{"formula": "Ge1 N2 O1 Si1", "sg": "Pmm2", "case": "neutral V_Ge, 40-atom supercell", "xc": "TASK", "calculated widest gap near the Fermi level [eV]": 3.038, "calculated gap between filled and empty levels [eV]": 1.006}
{"formula": "Cd3 Pb1 Se2 Te2", "sg": "Pm", "case": "neutral Te_Cd (site 3 of 3), 32-atom supercell", "xc": "RS-DDH", "calculated widest gap near the Fermi level [eV]": 1.659, "calculated gap between filled and empty levels [eV]": 1.659}
{"formula": "Gd3 O7 Sb1", "sg": "Cmcm", "xc": "PBEsol", "calculated widest gap near the Fermi level [eV]": 2.527, "calculated gap between filled and empty levels [eV]": 2.527}
{"formula": "Al1 Cd3 In1 O6", "sg": "R3m", "case": "neutral V_O (site 6 of 6), 33-atom supercell", "xc": "r²SCAN", "calculated widest gap near the Fermi level [eV]": 0.758, "calculated gap between filled and empty levels [eV]": 0.758}
{"formula": "Cd3SSeTe", "sg": "Pm", "case": "neutral Se-on-S antisite (site 1 of 2), 24-atom cell", "xc": "LDA", "calculated widest gap near the Fermi level [eV]": 0.256, "calculated gap between filled and empty levels [eV]": 0.256}
{"formula": "ZnAl2Se4", "sg": "I-42m", "case": "Mg substituting for Al, 1 in 10", "xc": "HSE06", "calculated widest gap near the Fermi level [eV]": 3.103, "calculated gap between filled and empty levels [eV]": 0.000, "experiment": "ZnAl2Se4 (I-4): band gap 3.52 eV (at 13 K, by optical spectroscopy, on a single crystal)"}
{"formula": "As4 Ga3 In1", "sg": "Pmm2", "case": "Ge_In, 1 out of 4", "xc": "HSE06", "calculated widest gap near the Fermi level [eV]": 0.711, "calculated gap between filled and empty levels [eV]": 0.000, "experiment": "In0.25Ga0.75As (alloy, F-43m): band gap 1.18 eV (film, strained on GaAs, optical measurement)"}
{"formula": "As5 Ga4 In4 P3", "sg": "P3m1", "xc": "HSE06", "calculated widest gap near the Fermi level [eV]": 0.598, "calculated gap between filled and empty levels [eV]": 0.598}
{"formula": "V2O5", "sg": "Cc", "xc": "r²SCAN+rVV10", "calculated widest gap near the Fermi level [eV]": 2.038, "calculated gap between filled and empty levels [eV]": 2.038, "experiment": "V2O5 (orthorhombic, Pmmn): optical gap 2.2 eV (single crystal, optical absorption edge)"}
{"formula": "MgC2", "sg": "P42/mnm", "case": "Ta substituting for Mg, 1 in 16", "xc": "N12-SX", "calculated widest gap near the Fermi level [eV]": 2.311, "calculated gap between filled and empty levels [eV]": 0.991, "net spin moment of the cell [μB]": 1, "largest spin moment on one atom [μB]": 0.511}
{"formula": "InAl3N4", "sg": "R3m", "case": "Ga substituting for Al (site 1 of 3), 1 in 12", "xc": "evGW0@PBEsol", "calculated widest gap near the Fermi level [eV]": 2.459, "calculated gap between filled and empty levels [eV]": 2.459}
{"formula": "Ca1 O4 Ru1", "sg": "I41/amd", "case": "Ir_Ru, 1 out of 8", "xc": "RS-DDH", "calculated widest gap near the Fermi level [eV]": 2.208, "calculated gap between filled and empty levels [eV]": 2.208, "net spin moment of the cell [μB]": 1, "largest spin moment on one atom [μB]": 0.910}
{"formula": "Ba2 Bi1 O6 Ta1", "sg": "R-3", "case": "Zr_Ta, 1 out of 4", "xc": "DD-RSH-CAM", "calculated widest gap near the Fermi level [eV]": 3.220, "calculated gap between filled and empty levels [eV]": 0.000, "experiment": "Ba2 Bi1 O6 Ta1 (R-3): band gap 3.2 eV (film, 40 nm, optical absorption)"}
{"formula": "YAgS2", "sg": "P3m1", "xc": "HSE06", "calculated widest gap near the Fermi level [eV]": 3.137, "calculated gap between filled and empty levels [eV]": 3.137}
{"formula": "B-Nb2O5", "sg": "C2/c", "xc": "DD-RSH-CAM", "calculated widest gap near the Fermi level [eV]": 4.820, "calculated gap between filled and empty levels [eV]": 4.820, "experiment": "Nb2O5 (phase not stated): band gap 3.49 eV"}
{"formula": "eulytite (Bi4Si3O12)", "case": "Cr_Si, 1 out of 6", "xc": "PBE0", "calculated widest gap near the Fermi level [eV]": 4.412, "calculated gap between filled and empty levels [eV]": 4.412, "net spin moment of the cell [μB]": 2, "largest spin moment on one atom [μB]": 1.848, "experiment": "undoped Bi4Si3O12 (I-43d): optical gap 4.35 eV (single crystal, transmission cut-off wavelength)"}